Calculated properties

MgZn2O3 (I-4m2), -1% biaxial strain in the (001) plane by SCAN => theoretical smallest valence-to-conduction band gap at the same k-point 1.880 eV [experiment: MgZn2O3 (alloy, P63mc): band gap = 3.99 eV (film, optical transmission)]